Hf5Si3 (P63/mcm), on the lattice of Ti5Si3 by r2SCAN => reflectance (589 nm) 50.78 %, refractive index at 589 nm 3.921, optical constant k at λ = 589 nm 2.766, refractive index at 193 nm 2.217, optical constant k at λ = 193 nm 1.920
Mg<sub>2</sub>SbN<sub>3</sub> (#15) by SevenNet-l3i5 (machine-learned potential) => lowest optical-branch frequency at the BZ center (negative for an imaginary mode) 128.6 cm^-1
CuNCO (#148) by HSE06+D3(BJ) => calculated bandgap 4.03 eV
ordered Hf<sub>0.125</sub>Zr<sub>0.125</sub>Ti<sub>0.75</sub>N (#69) by HSE06 => density of states within about 0.4 eV of the Fermi energy 0.299 states/eV per atom
TaV2CrN4 (R3m) by PBEsol (remark: doubtful) => density of states within about 0.2 eV of the Fermi energy 0.547 states/eV per atom, electron spin polarization in an energy window around E<sub>F</sub> -22.64 %, maximum atom-resolved spin moment 1.754 μB
AuRbF<sub>6</sub> (#166) by PET-MAD-S 1.6 (machine-learned potential) => polycrystalline shear modulus in the Voigt-Reuss-Hill approximation 9.68 GPa, Young's modulus (Voigt–Reuss–Hill average) 24.68 GPa, elastic modulus C<sub>11</sub> 34.71 GPa, elastic modulus C<sub>12</sub> 13.47 GPa, elastic modulus C<sub>13</sub> 6.53 GPa, elastic modulus C<sub>33</sub> 41.97 GPa
AgYTe2 (I-42d) by PBEsol => bulk modulus B<sub>0</sub> 41 GPa
Y2AuMg (Fm-3m), +2% biaxial strain in the (111) plane by mBEEF => calculated bandgap 0.00 eV
cotunnite HfO<sub>2</sub>, ε_[010] = -1%, uniaxial by r2SCAN => optical transition energy (median) 9.502 eV, strain energy E<sub>s</sub> 1.020 meV atom⁻¹, uniaxial stress (tension positive) -3.040 GPa
CuCaSrN (#63) by SevenNet-l3i5 (machine-learned potential) => formation energy -0.45 eV per atom
In<sub>3</sub>Pt<sub>2</sub> (#164), ε_[0001] = -3%, uniaxial by PET-OMAD-S (machine-learned potential) => mean atomic volume 19.6 Å^3/atom
2H-WSe2 (P63/mmc), +1.12% shear strain between [1-100] and [11-20] by rev-vdW-DF2 (remark: doubtful) => electron effective mass 0.48 m_e
GaMnNO (#29) by LDA+U (remark: not the ground state) => calculated bandgap 0.54 eV
WTaSi<sub>2</sub>C<sub>4</sub> (#156) by PET-OMAD-S (machine-learned potential) => lowest optical-branch frequency at the BZ center (negative for an imaginary mode) 80.34 cm^-1
SrAu2SnSe4 (I222) by revPBE0 => calculated bandgap 2.38 eV
anti-La2O3-type Mg<sub>3</sub>N<sub>2</sub>, (11-20) in-plane biaxial strain of -3% by HSE06 => calculated bandgap 3.05 eV; vs expt.: unstrained Mg3N2 (Ia-3): band gap = 2.8 eV
ordered W<sub>0.5</sub>Mo<sub>0.5</sub>P<sub>1.25</sub>As<sub>0.75</sub> (#8) by SCAN (remark: doubtful: it includes the strain energy of another functional's geometry) => formation energy -0.29 eV per atom
Ni<sub>9</sub>PtPd<sub>2</sub> (#123) by MACE-MPA-0 (machine-learned potential) => mean atomic volume 12.2 Å^3/atom
ordered Sr<sub>0.5</sub>Ca<sub>0.5</sub>Cd<sub>2</sub>Al<sub>2</sub>N<sub>4</sub> (#1) by PBEsol => mean atomic volume 13.4 Å^3/atom
ScYCs<sub>2</sub>S<sub>4</sub> (#164) by SevenNet-l3i5 (machine-learned potential) => lowest optical-branch frequency at the BZ center (negative for an imaginary mode) 42.38 cm^-1
WCl<sub>6</sub> (#148), applied [1-100]–[11-20] shear of +4.5% by LDA (remark: doubtful) => hole effective mass (harmonic mean over directions) 3.673 m_e
PbBa<sub>4</sub>Br<sub>10</sub> (#87) by PET-OMat-S (machine-learned potential) => bulk modulus B<sub>0</sub> 25 GPa
C<sub>14</sub>H<sub>20</sub>MnN<sub>2</sub>S<sub>10</sub> (#2) by r2SCAN => calculated bandgap 1.69 eV
Al<sub>2</sub>Dy<sub>6</sub>O (#225) by PBEsol => density 8.236 g/cm3, average nearest-neighbor distance 2.571 Å, length of lattice vector a 9.446 Å, average distance from the Dy site to the atoms in its nearest-neighbour shell 2.352 Å